Calculated properties

We ran LAK on neutral B_Al in BAlP2 (R3m) (28-atom simulation cell) and found that its computed max. energy gap near E_F is 1.416 eV and its computed energy gap between occupied and unoccupied states is 1.416 eV.
We ran TPSS on neutral V_N (next to 6 Sc) in Y2Sc2InN5 (R-3m) (30-atom simulation cell) and found that its computed max. energy gap near E_F is 0.897 eV and its computed energy gap between occupied and unoccupied states is 0.000 eV.
We ran RPBE+D3 on Zn substituting for Mg (next to 1 S and 3 Te) in Mg3S2Te (P3m1) (1 in 12) and found that its computed max. energy gap near E_F is 1.562 eV and its computed energy gap between occupied and unoccupied states is 1.562 eV.
When In3Ga5N8 (P3m1) is calculated with HSE06@PBE, the computed max. energy gap near E_F is 1.255 eV and the computed energy gap between occupied and unoccupied states is 1.255 eV.
Experiment gives GaAlO3 (alloy, R-3c) a band gap of 6.45 eV (film, XPS energy-loss onset). We ran PBE+D3 on a neutral O interstitial in GaAlO3 (R3) (40-atom cell) and found that its computed max. energy gap near E_F is 3.543 eV and its computed energy gap between occupied and unoccupied states is 3.543 eV.
We ran PBE on Si2C3 (I-4m2) and found that its computed max. energy gap near E_F is 1.169 eV and its computed energy gap between occupied and unoccupied states is 1.169 eV.
We ran r2SCAN on KNa2AuO2 (Pnnm) and found that its computed max. energy gap near E_F is 2.405 eV and its computed energy gap between occupied and unoccupied states is 2.405 eV.
When Ga_Si (site 4 of 5) in GeSi5N8 (Pm) (20% Ga-doped) is calculated with HSE06, the computed max. energy gap near E_F is 4.113 eV, the computed energy gap between occupied and unoccupied states is 0.000 eV, the net μ_spin per cell is 0.999 μ_B and the maximum local spin moment is 0.450 μ_B.
When SiSe2 (phase not stated) is measured, the band gap is 2.4 eV. When silicon diselenide (C2/c) is calculated with r²SCAN+rVV10, the computed max. energy gap near E_F is 2.001 eV and the computed energy gap between occupied and unoccupied states is 2.001 eV.
When P_Te in Li3SbTe4 (P-43m) (1 out of 16) is calculated with r2SCAN, the computed max. energy gap near E_F is 0.655 eV and the computed energy gap between occupied and unoccupied states is 0.000 eV.
When a neutral Hg-on-Se antisite in HgZnSeTe (R3m) (28-atom cell) is calculated with HSE06 (remark: doubtful: the step to a band edge, which was taken from another method's bands, may not hold here), the computed max. energy gap near E_F is 1.280 eV and the computed energy gap between occupied and unoccupied states is 0.000 eV.
Experiment gives PbS (Fm-3m) a band gap of 0.42 eV (300 K). We ran HSE06@PBE on galena (lead sulfide) (Fm-3m) and found that its computed max. energy gap near E_F is 0.900 eV and its computed energy gap between occupied and unoccupied states is 0.900 eV.